Simulation summary

formula & symmetry & functional & remark & result & experiment \\
\hline
HfTi2O5 (hafnium titanium oxide) & P63/mmc, No. 194 & r2SCAN+U & - & maximum local moment m_max 0.57 μB; saturation magnetization 0.00 T; ferromagnetic stabilization energy relative to the lowest competing magnetic order -73 meV per magnetic atom & - \\
CuVF4 (copper vanadium fluoride) & P1, No. 1 & r2SCAN+U & the magnetic order is undecided & maximum local moment m_max 1.54 μB; saturation magnetization 0.26 T; abs(P(EF)) 75 %; ferromagnetic stabilization energy relative to the lowest competing magnetic order -4 meV per magnetic atom & - \\
CuVO3 & Im-3 & r2SCAN & - & maximum local moment m_max 0.54 μB; saturation magnetization 0.00 T; abs(P(EF)) 100 % & - \\
YInW2N6 (yttrium indium tungsten nitride) & P31m, No. 157 & r2SCAN & the magnetic order is undecided & maximum local moment m_max 0.49 μB; saturation magnetization 0.03 T; abs(P(EF)) 11 %; ferromagnetic stabilization energy relative to the lowest competing magnetic order -2 meV per magnetic atom & - \\
intermetallic BaNb2Ni & Amm2, No. 38 & r2SCAN & - & maximum local moment m_max 0.31 μB; saturation magnetization 0.01 T; abs(P(EF)) 0.00 %; ferromagnetic stabilization energy relative to the lowest competing magnetic order 14 meV per magnetic atom & - \\
CoVN2 (cobalt vanadium nitride) & Pna21, No. 33 & r2SCAN & - & maximum local moment m_max 1.98 μB; saturation magnetization 0.54 T; abs(P(EF)) 100 %; ferromagnetic stabilization energy relative to the lowest competing magnetic order 12.7 meV per magnetic atom & - \\
Sc2Ge (scandium germanide) & I4/mmm, No. 139 & r2SCAN & - & maximum local moment m_max 0.21 μB; saturation magnetization 0.11 T; abs(P(EF)) 44 %; ferromagnetic stabilization energy relative to the lowest competing magnetic order 5 meV per magnetic atom & - \\
Bi3RuO7 (bismuth ruthenium oxide) & C2221, No. 20 & r2SCAN & - & maximum local moment m_max 1.32 μB; saturation magnetization 0.00 T; ferromagnetic stabilization energy relative to the lowest competing magnetic order -164 meV per magnetic atom & - \\
Sr2CrOsO6 (strontium chromium osmium oxide) & P-3m1, No. 164 & r2SCAN+U & - & maximum local moment m_max 2.23 μB; saturation magnetization 0.00 T; ferromagnetic stabilization energy relative to the lowest competing magnetic order -290 meV per magnetic atom & Sr2CrOsO6 (R-3): ordered moment 2.03 μB (for Cr, 2 K, neutron powder diffraction), saturation moment per atom 0.022 μB (polycrystal, 4.5 K, vibrating-sample magnetometry up to 35 T) \\
CoGa2S4 & P-3m1 & r2SCAN+rVV10 & the magnetic order is undecided & maximum local moment m_max 2.43 μB; saturation magnetization 0.00 T & - \\
MnAlSiPS3 & P3m1 & r2SCAN+rVV10 & - & maximum local moment m_max 4.25 μB; saturation magnetization 0.00 T; ferromagnetic stabilization energy relative to the lowest competing magnetic order -19 meV per magnetic atom & - \\
intermetallic TaV2In & R-3m, No. 166 & r2SCAN & - & maximum local moment m_max 2.37 μB; saturation magnetization 0.01 T; abs(P(EF)) 63 % & - \\
rhodochrosite (MnCO3) & R-3c, No. 167 & r2SCAN+U & - & maximum local moment m_max 4.31 μB; saturation magnetization 0.00 T; ferromagnetic stabilization energy relative to the lowest competing magnetic order -11 meV per magnetic atom & ordered moment 5 μB (calcite, for Mn) \\
Ag4MnO3S & P1, No. 1 & r2SCAN+rVV10 & the magnetic order is undecided & maximum local moment m_max 4.22 μB; saturation magnetization 0.00 T; abs(P(EF)) 0.00 %; ferromagnetic stabilization energy relative to the lowest competing magnetic order -32 meV per magnetic atom & - \\
MnTi2GeO6 & P1, No. 1 & r2SCAN+U & - & maximum local moment m_max 4.13 μB; saturation magnetization 0.33 T; ferromagnetic stabilization energy relative to the lowest competing magnetic order -20 meV per magnetic atom & - \\
Cr2RuSb6 (chromium ruthenium antimonide) & Pmn21, No. 31 & r2SCAN+rVV10 & - & maximum local moment m_max 3.01 μB; saturation magnetization 0.00 T; abs(P(EF)) 0.00 %; ferromagnetic stabilization energy relative to the lowest competing magnetic order -102 meV per magnetic atom & - \\